DFT results

According to DFT-LDA, orthorhombic RuB4 in Pnnm, #58 has a density of states within about 0.2 eV of the Fermi level of 0.250 states/eV per atom.
According to PBEsol+U, cubic perovskite PbMoO3 in Pm-3m has a density of states within about 0.2 eV of the Fermi level of 0.410 states/eV per atom.
At the DFT (PBE) level, L12 AuAg3 in Pm-3m shows a density of states within about 0.2 eV of the Fermi level of 0.275 states/eV per atom, a mean Fermi velocity of 10.48 10⁵ m/s, a shear modulus (Hill average) of 28.17 GPa, a Young's modulus (Hill average) of 77.43 GPa, an elastic constant C11 of 123.8 GPa and an elastic constant C12 of 91.83 GPa.
At the r2SCAN meta-GGA level, monoclinic Fe3Co5 in Pm, #6 shows a density of states within about 0.2 eV of the Fermi level of 0.581 states/eV per atom, a spin polarisation near the Fermi level of -56.27 % and a largest spin moment on one atom of 2.820 μB.
At the r2SCAN meta-GGA level, NbPb2CGe2 in P3m1 shows a density of states within about 0.2 eV of the Fermi level of 0.479 states/eV per atom.
At the DFT (PBE) level, monoclinic Pt3NiSi4 in Pm, #6 (under biaxial strain of +2% in the (001) plane, other dimensions fixed) shows a density of states within about 0.2 eV of the Fermi level of 0.283 states/eV per atom and a mean in-plane stress, positive in tension of 6.900 GPa.
At the r2SCAN meta-GGA level, AlB2-type CrB2 (at p = 8 GPa) shows a density of states within about 0.2 eV of the Fermi level of 0.394 states/eV per atom, a mean Fermi velocity of 3.407 10⁵ m/s, a spin polarisation near the Fermi level of 65.71 % and a largest spin moment on one atom of 2.093 μB. Experimentally, CrB2 (P6/mmm) has an ordered moment of 0.5 μB (for Cr, in a cycloidal order, by neutron scattering, on a very thin sample).
According to DFT (PBEsol), L12 Pt3Fe in Pm-3m (remark: not the ground state) has a density of states within about 0.2 eV of the Fermi level of 1.173 states/eV per atom, a spin polarisation near the Fermi level of -37.38 % and a largest spin moment on one atom of 3.185 μB. In experiments on it, the ordered moment is 3.3 μB (Cu3Au type, for Fe, 0 K, saturation moment).
At the revPBE level, orthorhombic TiVGe2 in Pmm2, #25 (shear strain of +1.5% between the [001] and [010] directions) shows a density of states within about 0.2 eV of the Fermi level of 0.666 states/eV per atom and a mean Fermi velocity of 3.932 10⁵ m/s.
According to DFT (PBEsol), 1T-PdSe2 in P-3m1, #164 (at p = 3 GPa) has a density of states within about 0.2 eV of the Fermi level of 0.409 states/eV per atom and a mean Fermi velocity of 5.830 10⁵ m/s.
At the r2SCAN meta-GGA level, L12 TaCo3 in Pm-3m, #221 (at p = 3 GPa) shows a density of states within about 0.2 eV of the Fermi level of 0.678 states/eV per atom and a mean Fermi velocity of 3.038 10⁵ m/s.
According to DFT (PBEsol), tetragonal CuGaSe2 in P4/mmm, #123 (+3% strain along the [001] axis, no transverse cell relaxation) has a density of states within about 0.2 eV of the Fermi level of 0.422 states/eV per atom, a mean Fermi velocity of 7.334 10⁵ m/s and an energy relative to the unstrained cell of 6.643 meV/atom.
According to DFT-LDA, tetragonal TiMoRu2 in P4/mmm, #123 (lattice parameters set to TiTaRu2 values) has a density of states within about 0.2 eV of the Fermi level of 0.904 states/eV per atom and a mean Fermi velocity of 3.294 10⁵ m/s.
According to r2SCAN+D3(BJ), orthorhombic Cu6GaSn in Pmm2, #25 has a density of states within about 0.2 eV of the Fermi level of 0.269 states/eV per atom.
At the TPSS level, rhombohedral BiRuO3 in R3c, #161 (-1.2% strain applied along the [0001] axis) shows a density of states within about 0.2 eV of the Fermi level of 0.616 states/eV per atom.
At the PBE+D3(BJ) level, monoclinic Se in C2/m, #12 (remark: doubtful) shows a density of states within about 0.2 eV of the Fermi level of 0.154 states/eV per atom and a mean Fermi velocity of 5.707 10⁵ m/s.
According to DFT (PBEsol), a free-standing 2D crystal of NbW2S6 (uniaxial strain of -1.2% parallel to the shortest primitive vector) has a density of states within about 0.2 eV of the Fermi level of 0.381 states/eV per atom.
At the WC level, rock salt LaS in Fm-3m, #225 (at p = 1.5 GPa) shows a density of states within about 0.2 eV of the Fermi level of 0.538 states/eV per atom and a mean Fermi velocity of 7.305 10⁵ m/s.
According to DFT (PBEsol), cubic FeSiAs in F-43m, #216 has a density of states within about 0.2 eV of the Fermi level of 0.718 states/eV per atom and a mean Fermi velocity of 3.724 10⁵ m/s.
According to r2SCAN meta-GGA, orthorhombic SrAg2 in Imma, #74 has a density of states within about 0.2 eV of the Fermi level of 0.349 states/eV per atom.
According to BLYP, tetragonal Cu2KSe2 in I4/mmm, #139 (remark: doubtful: it relaxed to a cell whose proportions differ from the given one's by over 8%) has a density of states within about 0.2 eV of the Fermi level of 0.694 states/eV per atom.
At the LDA+SOC level, ZnSnBi2 in R3m shows a density of states within about 0.2 eV of the Fermi level of 0.170 states/eV per atom and a mean Fermi velocity of 5.557 10⁵ m/s.
At the DFT (PBEsol) level, tetragonal Co2NiCu in I4/mmm, #139 shows a density of states within about 0.2 eV of the Fermi level of 1.156 states/eV per atom, a mean Fermi velocity of 2.722 10⁵ m/s, a spin polarisation near the Fermi level of -72.96 % and a largest spin moment on one atom of 1.714 μB.
According to DFT (PBE), tetragonal PtNi3Si4 in P4/mmm, #123 (lattice parameters set to PtNi3Ge4 values) has a density of states within about 0.2 eV of the Fermi level of 0.468 states/eV per atom.
At the revPBE level, monoclinic Ga2Al2N3As in Cm, #8 shows a density of states within about 0.2 eV of the Fermi level of 0.047 states/eV per atom.
According to RPBE, orthorhombic NiAgSn8 in C222, #21 has a density of states within about 0.2 eV of the Fermi level of 0.396 states/eV per atom.
According to rSCAN, cubic CoSi in F-43m, #216 has a density of states within about 0.2 eV of the Fermi level of 0.469 states/eV per atom and a mean Fermi velocity of 6.150 10⁵ m/s.
According to revPBE, PtCoO2 in R-3m (remark: doubtful) has a density of states within about 0.2 eV of the Fermi level of 0.146 states/eV per atom.
At the PBEsol+D3(BJ) level, rhombohedral HgAuAlO4 in R3m, #160 shows a density of states within about 0.2 eV of the Fermi level of 0.309 states/eV per atom.
At the DFT (PBE) level, monoclinic CoNi3Si4 in Pm, #6 shows a density of states within about 0.2 eV of the Fermi level of 0.278 states/eV per atom.
According to DFT (PBE), L12 LaSn3 in Pm-3m (+2.25% uniaxial strain along [001]) (remark: doubtful) has a density of states within about 0.2 eV of the Fermi level of 0.628 states/eV per atom and a mean Fermi velocity of 5.810 10⁵ m/s.
According to WC, monoclinic TiNbAl6 in C2/m, #12 (biaxial ε∥ = +2%, (100) plane) has a density of states within about 0.2 eV of the Fermi level of 0.353 states/eV per atom.